First-principles data

- CaAsN (P21/m), neutral As vacancy, 48-atom cell: PBE0-1/3 (remark: doubtful: the cell isn't fully relaxed) calculated largest energy gap near the Fermi level 0.686 eV, calculated energy of the lowest unoccupied state relative to the highest occupied state 0.686 eV, net spin magnetisation per cell 1 Bohr magnetons, maximum site-projected spin moment 0.726 Bohr magnetons
- PbC2N2S2 (No. 15): LMBJ calculated largest energy gap near the Fermi level 3.720 eV, calculated energy of the lowest unoccupied state relative to the highest occupied state 3.720 eV
- tsumoite (bismuth monotelluride), Au dopant on a Bi site (site 2 of 3), 1 out of 18: r2SCAN+D3(BJ) calculated largest energy gap near the Fermi level 0.221 eV, calculated energy of the lowest unoccupied state relative to the highest occupied state 0.000 eV
- AgIn5Te8 (No. 111): LDA calculated largest energy gap near the Fermi level 0.224 eV, calculated energy of the lowest unoccupied state relative to the highest occupied state 0.224 eV [experiment: band gap 1.11 eV (optical)]
- RbMg4Sb3 (No. 166), Bi dopant on a Mg site (4-fold site), 1 out of 16: HSE12 calculated largest energy gap near the Fermi level 0.735 eV, calculated energy of the lowest unoccupied state relative to the highest occupied state 0.000 eV, net spin magnetisation per cell 1 Bohr magnetons, maximum site-projected spin moment 0.224 Bohr magnetons
- InGa5AlSb7 (Cm): HSE06 calculated largest energy gap near the Fermi level 0.656 eV, calculated energy of the lowest unoccupied state relative to the highest occupied state 0.656 eV
- geikielite (magnesium metatitanate) (No. 148), Be dopant on a Mg site, 1 out of 8: GW (G0W0@r2SCAN) calculated largest energy gap near the Fermi level 5.628 eV, calculated energy of the lowest unoccupied state relative to the highest occupied state 5.628 eV [experiment: undoped MgTiO3 (R-3): band gap 3.7 eV (298 K)]
- Na2TlBiI6 (No. 146), neutral Na-site vacancy (site 2 of 2), simulation box of 30 atoms: HSE06 calculated largest energy gap near the Fermi level 2.309 eV, calculated energy of the lowest unoccupied state relative to the highest occupied state 0.000 eV
- Hg2Zn2SeTe3 (No. 6), P dopant on a Se site (site 1 of 2), 1 out of 4: r2SCAN+D3(BJ) calculated largest energy gap near the Fermi level 0.254 eV, calculated energy of the lowest unoccupied state relative to the highest occupied state 0.000 eV
- 2H-ScCuO2 (No. 194), Nb dopant on a Sc site, 1 out of 8: HSE06 calculated largest energy gap near the Fermi level 1.607 eV, calculated energy of the lowest unoccupied state relative to the highest occupied state 1.223 eV, net spin magnetisation per cell 2 Bohr magnetons, maximum site-projected spin moment 1.433 Bohr magnetons [experiment: undoped ScCuO2 (phase not stated): optical gap 3.3 eV]
- rhombohedral indium sesquioxide, Li dopant on an In site, dopant: Li, 6.25%: HISS (remark: doubtful: the cell isn't fully relaxed) calculated largest energy gap near the Fermi level 1.713 eV, calculated energy of the lowest unoccupied state relative to the highest occupied state 0.930 eV, net spin magnetisation per cell 2 Bohr magnetons, maximum site-projected spin moment 0.611 Bohr magnetons [experiment: undoped In2O3 (corundum type, R-3c): band gap 3.0 eV (approximate)]
- chalcopyrite silver gallium diselenide, Rh dopant on a Ga site, 1 out of 10: r2SCAN calculated largest energy gap near the Fermi level 0.474 eV, calculated energy of the lowest unoccupied state relative to the highest occupied state 0.000 eV [experiment: undoped AgGaSe2 (I-42d): band gap 1.8 eV (powder, optical band gap)]
- Gd2O3 (Ia-3), Mo substituting for Gd (site 2 of 2), 1 in 16: r2SCAN calculated largest energy gap near the Fermi level 2.006 eV, calculated energy of the lowest unoccupied state relative to the highest occupied state 1.438 eV [experiment: undoped Gd2O3 (bixbyite, Ia-3): band gap 5.3 eV]
- 2H β-CuCNS, Cr dopant on a Cu site, 1 out of 8: r2SCAN calculated largest energy gap near the Fermi level 1.573 eV, calculated energy of the lowest unoccupied state relative to the highest occupied state 1.573 eV [experiment: undoped CuCNS (P63mc): band gap 3.6 eV]
- monoclinic zirconium oxide, Lu dopant on a Zr site, dopant: Lu, 6.25%: HSE06 (remark: doubtful: the cell isn't fully relaxed) calculated largest energy gap near the Fermi level 3.741 eV, calculated energy of the lowest unoccupied state relative to the highest occupied state 1.602 eV, net spin magnetisation per cell 1 Bohr magnetons, maximum site-projected spin moment 0.775 Bohr magnetons [experiment: undoped ZrO2 (P21/c): band gap 5.5 eV]
- InGaAlSb3 (No. 6), Cd dopant on an Al site (site 2 of 2), 1 out of 4: HSE06 calculated largest energy gap near the Fermi level 0.550 eV, calculated energy of the lowest unoccupied state relative to the highest occupied state 0.000 eV